{"formula": "monoclinic ZrTiO4 (zirconium titanate)", "sg": "C2", "xc": "DFT-LDA", "calculated band gap [eV]": 2.52, "measured": "ZrTiO4 (alloy, Pbcn): band gap 3.65 eV (diffuse reflectance at room temperature)"}